Calculated properties

| Crystal | Case | lab value | Method | Remark | Maximum zone-center phonon frequency (no LO-TO splitting) [cm-1] |
|---|---|---|---|---|---|
| 4H-germanium | +3.6% equibiaxial strain in (11-20) | unstrained Ge (Fd-3m): highest zone-centre phonon 301 cm⁻¹ (Raman spectroscopy) | optPBE-vdW | without LO-TO splitting | 254 |